Q: What does GGA-PBE give for the point defect Ga_Si (4-fold site) in Si2CGe (#156) (1 in 18) (remark: doubtful)?
A: The electronic DOS in a window of about ±0.4 eV centered on the Fermi energy is 0.239 states/eV per atom.

Q: What does optB86b-vdW give for a 2D slab of C (#166) (4 layers) (remark: doubtful)?
A: The E_vac − EF is 4.42 eV.
In experiments on C (graphene, P63/mmc), the work function is 4.31 eV (monolayer, film, 300 K, scanning Kelvin probe microscopy with gold-calibrated tip).

Q: What does GGA-PBEsol give for a (110) film of NaBi (about 12 Å thick ({100} on the underlying cubic axes), with Cd for the outermost Na) (remark: doubtful)?
A: The electronic DOS in a window of about ±0.2 eV centered on the Fermi energy is 0.359 states/eV per atom.

Q: What does rev-vdW-DF2 give for Bi substituting for Te (next to 3 Mo) in TiMoTe4 (P-6m2) (1 in 16)?
A: The length of lattice vector a is 3.651 Å, the cell length c is 13.65 Å, the mean distance between the dopant and its 3 nearest neighbours is 2.872 Å and the change in cell volume per atom is -0.113 %.

Q: What does DFT-LDA give for epsilon-TiH2?
A: The electronic DOS in a window of about ±0.4 eV centered on the Fermi energy is 0.386 states/eV per atom.

Q: What does GGA-PBEsol give for epsilon-FeSi?
A: The length of lattice vector a is 4.406 Å.
Measurements on it find a = 4.488 Å (cubic).

Task: estimate the GGA-PBE result for a (100) slab of YTaO4 (#119) (6.0 Å film).
Answer: surface energy per unit area 0.84 J/m^2

Q: What does GGA-PBE give for InAl5N6 (#8)?
A: The density ρ is 4.033 g/cm³, the average nearest-neighbor distance ⟨dNN⟩ is 1.916 Å, the length of lattice vector a is 11.75 Å, the lattice parameter b is 3.190 Å, the cell length c is 7.578 Å and the β (conventional cell) is 104.7 degrees.

Q: What does DFT-LDA give for the point defect Ga_i[0] in GaAl5N6 (#8) (36-atom cell) (remark: doubtful)?
A: The M_tot per cell is 0.408 μB and the largest on-site spin moment is 0.077 μB.

Q: What does GGA-PBE give for a 2D slab of WTe2 (#160) (2 layers) (remark: doubtful)?
A: The valence band maximum below the vacuum level is 4.68 eV.

Q: What does WC give for a (010) slab of BaAl2Si2 (#62) (4.3 Å film) (remark: doubtful: it includes the strain energy of another functional's geometry)?
A: The surface energy per unit area is 0.94 J/m^2.

Task: estimate the HSE06@PBE result for a (001) slab of rock-salt AlN (8.1 Å film).
Answer: calculated lowest direct bandgap 4.431 eV
Experimentally, AlN (F-43m) has a smallest direct gap of 5.93 eV (film, spectroscopic ellipsometry).

Q: What does GGA-PBE give for the point defect V_C[0] (site 1 of 2) in 4H-SiC (#186) (32-atom cell, Si-rich)?
A: The formation energy is 3.61 eV.

Q: What does GGA-PBE give for the point defect V_Ti[0] in TiTaSi4 (#22) (36-atom cell, from the pure elements)?
A: The formation energy is 3.76 eV.

Q: What does PBE+D3 give for KNaAu4 (#186) (remark: doubtful: it includes the strain energy of another functional's geometry)?
A: The KAu2–NaAu2 mixing energy (P63/mmc endmembers as reference) is 12.23 meV atom⁻¹.

Task: estimate the HSE06@PBE result for InGaAlSb3 (#44).
Answer: calculated lowest direct bandgap 0.877 eV

Task: estimate the vdW-DF-cx result for a (100) slab of HfO2 (#137) (5.3 Å film).
Answer: CBM depth below vacuum 1.95 eV
Experimentally, HfO2 (phase not stated) has an electron affinity of 2.5 eV.

Q: What does GGA-PBEsol give for the point defect P_S in ZnS (#119) (under -1% of biaxial strain in the (001) plane, 25% P)?
A: The calculated width of the largest electronic gap close to EF is 1.982 eV and the calculated E_LUMO − E_HOMO is 0.000 eV.
When undoped ZnS (phase not stated) is measured, the band gap is 3.68 eV (300 K, direct).

Q: What does r²SCAN give for In2AlP2As (#156)?
A: The calculated width of the largest electronic gap close to EF is 1.118 eV and the calculated E_LUMO − E_HOMO is 1.118 eV.

Q: What does r²SCAN give for the point defect N_O (next to 2 Nb and 1 Ti) in TiNbO4 (#44) (12.5% N)?
A: The length of lattice vector a is 3.907 Å, the lattice parameter b is 6.170 Å, the cell length c is 8.944 Å, the mean distance between the dopant and its 3 nearest neighbours is 1.960 Å and the change in cell volume per atom is -1.016 %.

Q: What does HSE06@PBE give for a (010) slab of In2AlP3 (#9) (10.5 Å film)?
A: The calculated lowest direct bandgap is 2.179 eV.

Q: What does GGA-PBEsol give for the (11-20) surface of TaWN2 (P3m1) (4.5 Å film)?
A: The E_vac − EF is 3.55 eV.

Q: What does PBE+U give for the point defect Zr_Hf in Pb2HfTiO6 (#38) (1 in 4)?
A: The calculated width of the largest electronic gap close to EF is 2.799 eV and the calculated E_LUMO − E_HOMO is 2.799 eV.

Task: estimate the r²SCAN result for C substituting for B in LaRu2Al2B (P4/mmm) (25% C).
Answer: length of lattice vector a 4.194 Å, cell length c 5.688 Å, mean distance between the dopant and its 4 nearest neighbours 2.045 Å and change in cell volume per atom -0.750 %